[DFT-LDA] Sn5SSe3Te in R3m, on the lattice of Ge5SSe3Te (remark: doubtful: it relaxed to a cell whose proportions differ from the given one's by over 8%): calculated energy gap = 0.00 eV
[HSE06 hybrid DFT] 1T-germanium(II) iodide, +1.5% biaxial strain in (0001), no Poisson relaxation: calculated energy gap = 2.57 eV [measured: unstrained GeI2 (P-3m1): band gap = 2.59 eV (optical measurement)]
[DFT-LDA] Mg2NiAl3 in P63/mmc (remark: doubtful: it includes the strain energy of another functional's geometry): ΔEf = -0.25 eV/atom
[Stillinger-Weber (force field)] ordered Cd0.2Hg0.8Te in Imm2 (remark: without LO-TO splitting): highest optical phonon frequency at Γ = 192 cm⁻¹ [measured: Cd0.2Hg0.8Te (alloy, F-43m): highest zone-centre phonon = 153.7 cm⁻¹ (film, 30 K, far-infrared reflectivity)]
[OFR2] C40 vanadium disilicide, under uniaxial strain of -2.4% in the [11-20] direction: V/N = 12.2 Å3/atom [measured: unstrained VSi2 (P6422): volume = 12.82 Å³/atom (diffraction)]
[M06-SX] ordered Cd0.5Zn0.5S0.25Te0.75 in Pm, lattice parameters set to Hg2Zn2STe3 values: calculated energy gap = 0.90 eV
[DFT (PBEsol)] ordered Mg0.2Zn0.8S0.8Se0.2 in R3m: Debye characteristic temperature from elastic data = 322.0 K
[r2SCAN meta-GGA] BaSrCdAs2 in Cmc21: lowest Γ-point phonon frequency excluding acoustic modes (imaginary reported as negative) = 61.57 cm⁻¹, average κL at 300 K = 1.855 W m⁻¹ K⁻¹, lattice thermal conductivity (κxx + κyy + κzz)/3 at 300 K with one isotope per element = 1.861 W m⁻¹ K⁻¹
[M08-SO] ZrSi3C4 in P-4m2, on the lattice of TiSi3C4: calculated minimum vertical band gap = 4.109 eV
[DFT (PBEsol)] Y2SnSe4 in C2/m: V/N = 28.7 Å3/atom
[r2SCAN meta-GGA] Mg2AgGaTe4 in I-42m: B0 = 41 GPa
[DFT (PBEsol)] Li3SbSe3S in Cm: calculated energy gap = 1.54 eV
[r2SCAN meta-GGA] Cu2CdSnS2Se2 in Fmm2: V/N = 22.8 Å3/atom
[DFT (PBEsol)] FeMn3B2 in Fmm2, (001) in-plane biaxial strain of +1%: V/N = 8.5 Å3/atom
[r2SCAN+SOC] B19 WIr in Pmma, +0.8% biaxial strain in the (001) plane: density of states N(E) averaged over approximately EF ± 0.2 eV = 0.595 states/eV per atom, mean Fermi speed = 5.381 10⁵ m/s, strain energy per atom = 4.438 meV atom⁻¹, mean in-plane stress σ∥ (positive = tensile) = 5.911 GPa
[HLE16] Na2TlPO4 in I-42m: calculated minimum vertical band gap = 5.252 eV